DFT results

Task: estimate the EAM (force field) result for Mo2TaTi (Fm-3m) (remark: without LO-TO splitting).
Answer: top zone-centre optical mode 243 cm-1

Q: What does GGA-PBEsol give for Mg6S2Se3Te (P3m1) (remark: without LO-TO splitting)?
A: The top zone-centre optical mode is 376 cm-1.

Task: estimate the PBE+D3(BJ) result for GeSSe (P3m1) (remark: without LO-TO splitting).
Answer: top zone-centre optical mode 351 cm-1

Q: What does LDA give for γ-CuTi-type AgTi (remark: without LO-TO splitting)?
A: The top zone-centre optical mode is 313 cm-1.

Q: What does GGA-PBE give for CdCu (Fd-3m) (remark: without LO-TO splitting)?
A: The top zone-centre optical mode is 179 cm-1.

Q: What does PET-OMat-S (machine-learned potential) give for a 2D sheet of HfSeTe (strained +6% along both in-plane axes) (remark: without LO-TO splitting)?
A: The top zone-centre optical mode is 173 cm-1.

Task: estimate the rev-vdW-DF2 result for Pb2BiNbO6 (Pmm2) (remark: without LO-TO splitting).
Answer: top zone-centre optical mode 801 cm-1

Task: estimate the LDA result for rhombohedral LaAlO3 (R-3c) (+1% biaxial strain in the (11-20) plane) (remark: without LO-TO splitting).
Answer: top zone-centre optical mode 763 cm-1

Q: What does SevenNet-0 (machine-learned potential) give for Mn2PI (Cm) (remark: doubtful: it relaxed to a cell whose proportions differ from the given one's by over 8%; without LO-TO splitting)?
A: The top zone-centre optical mode is 306 cm-1.

Q: What does GGA-PBE give for PtK2C2 (P-3m1) (+1% [11-20] uniaxial strain) (remark: without LO-TO splitting)?
A: The top zone-centre optical mode is 1781 cm-1.
As measured, unstrained PtK2C2 (P-3m1) has a highest zone-centre phonon of 1840 cm⁻¹ (powder, Raman).

Q: What does GGA-PBE give for TiO2 (anatase) (remark: without LO-TO splitting)?
A: The top zone-centre optical mode is 602 cm-1.
In experiments on it, the highest zone-centre phonon is 639 cm⁻¹ (anatase, powder, Raman).

Q: What does AM05 give for hexagonal-diamond Ge (P63/mmc) (+0.8% [11-20] uniaxial strain) (remark: without LO-TO splitting)?
A: The top zone-centre optical mode is 285 cm-1.
Measurements on unstrained Ge (4-layer polytype, P63/mmc) find a highest zone-centre phonon of 299 cm⁻¹ (powder, Raman).

Q: What does LAK give for NiHfGe (F-43m) (remark: without LO-TO splitting)?
A: The top zone-centre optical mode is 249 cm-1.

Q: What does GGA-PBEsol give for ordered InP0.6As0.4 (I-4m2) (remark: without LO-TO splitting)?
A: The top zone-centre optical mode is 318 cm-1.

Task: estimate the GGA-PBEsol result for InBSF4 (F-43m) (remark: doubtful; without LO-TO splitting).
Answer: top zone-centre optical mode 1026 cm-1

Task: estimate the PET-MAD-S 1.6 (machine-learned potential) result for HfNbC2 (P4/mmm) (+1.6% biaxial strain in the (100) plane, other dimensions held) (remark: without LO-TO splitting).
Answer: top zone-centre optical mode 574 cm-1